wurtzite CdTe (P63mc)
functional: PBE
volume per atom: 36.3 Å³ per atom
measured: CdTe (F-43m): volume = 34.01 Å³/atom (diffraction)

ordered GaP₀.₂₅As₀.₂₅Sb₀.₅ (P1), ordered Cm structure with 54% unlike-atom pairs
functional: LDA
volume per atom: 24.1 Å³ per atom

Sr2ZrTiO6 (I4/m), -1% uniaxial strain along [001]
functional: PBEsol
volume per atom: 12.7 Å³ per atom

selenium (Se) (Pmma), +1.2% (100) biaxial strain
functional: LDA
volume per atom: 21.6 Å³ per atom
measured: unstrained Se (P21/c): volume = 30.13 Å³/atom (diffraction)